formula	space group	case	theory	result	lab value
monoclinic V2In2O3S3	C2	opposite spins on successive (100) layers	PBE+U	net magnetic moment μ 0.00 μ_B/atom	-
YTaO4	P-4m2	-	r2SCAN+D3(BJ)	heat of formation -3.37 eV/atom	YTaO4 (M' monoclinic, P2/c): formation enthalpy -2067 kJ/mol (powder, 298 K, oxide melt solution calorimetry with literature oxide enthalpies)
monoclinic ordered Ge0.4Si0.6	Cm	-	GFN1-xTB (tight binding)	theoretical band-gap energy 0.38 eV	-
orthorhombic Re3C	Cmcm	at p = 6 GPa	GGA-PBE	N(E) within ~0.2 eV of EF 0.292 states/eV per atom	-